First-principles data

When PbAu2Cl4 in P4/mmm, tetragonal is calculated with HSE06, the theoretical band gap Eg is 2.89 eV.

We ran r2SCAN on Li2HgSiO4 in I-42m, tetragonal and found that its net spin moment is 0.00 Bohr magnetons per atom.

We ran r2SCAN on Mn4Ni4SnAs3 in I-42m, tetragonal and found that its formation energy per atom is -0.35 eV/atom.

When TlBO3 in R-3c is calculated with r2SCANh, the theoretical band gap Eg is 2.09 eV.

When Zn7Mn2O9 in P31m, trigonal is calculated with r2SCAN+U, the formation energy per atom is -1.75 eV/atom.

When PaCCl in P4/nmm is calculated with r2SCAN+rVV10, the cell volume per atom is 18.2 Å³/atom.

We ran PBE on infinite-layer SrCuO2 in P4/mmm, tetragonal and found that its net spin moment is 0.00 Bohr magnetons per atom.

When U4Co7Si6 in Im-3m, cubic (spin-unpolarized) is calculated with r2SCAN, the cell volume per atom is 14.5 Å³/atom.

We ran r2SCAN on Pa3Mn2 in P-1, triclinic and found that its formation energy per atom is 0.13 eV/atom.

When RbGd3O4F2 in P21/m, monoclinic is calculated with HSE06, the maximum magnetic moment on an individual atom is 6.89 μB, the magnetisation μ0M is 0.00 T and the ferromagnetic stabilization energy relative to the lowest competing magnetic order is -2 meV per magnetic atom.

We ran r2SCAN on CaNb3O6 in Immm, orthorhombic and found that its volumetric mass density is 5.65 g cm⁻³ and its atomization energy per atom is 6.72 eV/atom.

We ran r2SCAN on Cu4Zn3 in R-3m, rhombohedral and found that its formation energy per atom is -0.04 eV/atom.

When sulfuryl dichloride in Fdd2, orthorhombic is calculated with rev-vdW-DF2, the theoretical band gap Eg is 3.51 eV.

We ran HSE06 on BaCd2As2 in I4/mmm and found that its theoretical band gap Eg is 0.41 eV. As measured, BaCd2As2 (P-3m1) has a band gap of 0.73 eV (powder, photoluminescence).

We ran HSEsol on Rb2AgRhCl6 in Fm-3m, cubic and found that its theoretical min. direct gap is 2.23 eV, its volumetric mass density is 4.01 g cm⁻³ and its E_compound − E_competing phases is 10 meV per atom.

We ran r2SCAN linear response, Monte Carlo on KCoO2 in I-42d, tetragonal (transition: Néel) and found that its Néel temperature from linear-response theory is 798 K.

When MnSc2S4 in Fd-3m, cubic is calculated with r2SCAN+rVV10, the maximum magnetic moment on an individual atom is 4.19 μB, the magnetisation μ0M is 0.00 T and the ferromagnetic stabilization energy relative to the lowest competing magnetic order is -7 meV per magnetic atom. In experiments on MnSc2S4 (Fd-3m), the ordered moment is 5.27 μB (cubic spinel, single crystal, for Mn, 1.38 K, single-crystal neutron diffraction refinement).

We ran r2SCAN on KAu4 in Cmcm, orthorhombic and found that its volumetric mass density is 9.11 g cm⁻³, its atomization energy per atom is 3.06 eV/atom and its N(EF) is 0.25 per eV per atom.

We ran r2SCAN on Mn5Ge2Si in Cmcm, orthorhombic and found that its maximum magnetic moment on an individual atom is 3.38 μB, its magnetisation μ0M is 1.59 T and its unsigned degree of spin polarisation at EF is 20 %.

We ran r2SCAN on Ti4H7 in P-43m, cubic and found that its volumetric mass density is 3.92 g cm⁻³, its E_compound − E_competing phases is 1 meV per atom, its atomization energy per atom is 3.71 eV/atom and its N(EF) is 0.49 per eV per atom.

When Cs2CdGeTe4 in I-42m, tetragonal is calculated with r2SCAN, the volumetric mass density is 5.06 g cm⁻³, the E_compound − E_competing phases is 3 meV per atom and the atomization energy per atom is 2.68 eV/atom.

When RhPtGe in P-62m is calculated with r2SCAN, the cell volume per atom is 14.8 Å³/atom.

We ran rev-vdW-DF2 on Ti2N2ICl in P21/m and found that its theoretical band gap Eg is 0.00 eV.

When ZnCo2Se4 in Fd-3m, cubic is calculated with HSE06, the theoretical min. direct gap is 1.80 eV.

We ran r2SCAN on Zr2NiGa3 in Cm and found that its net spin moment is 0.00 Bohr magnetons per atom.

When Fr2LiCeF6 in Fm-3m, cubic is calculated with r2SCAN+U (remark: the magnetic order is undecided), the maximum magnetic moment on an individual atom is 0.94 μB, the magnetisation μ0M is 0.06 T and the ferromagnetic stabilization energy relative to the lowest competing magnetic order is 0.0 meV per magnetic atom.

We ran r2SCAN on Y2Th5O13 in P1, triclinic and found that its net spin moment is 0.00 Bohr magnetons per atom.

When Hg3OCl2 in Imma, orthorhombic is calculated with r2SCAN+rVV10, the cell volume per atom is 23.8 Å³/atom.

We ran PBE on Mg3Pd in P63/mmc, hexagonal and found that its cell volume per atom is 19.8 Å³/atom. In experiments on Mg3Pd (P63cm), the volume is 19.39 Å³/atom (293 K, diffraction).

When CsPSO6 in P1 is calculated with HSE06, the theoretical min. direct gap is 7.12 eV.

We ran PBE on osmium dinitride in Pnnm, orthorhombic and found that its formation energy per atom is 0.55 eV/atom.

When CsZnAlSe3 in Pm, monoclinic is calculated with r2SCAN, the cell volume per atom is 28.9 Å³/atom.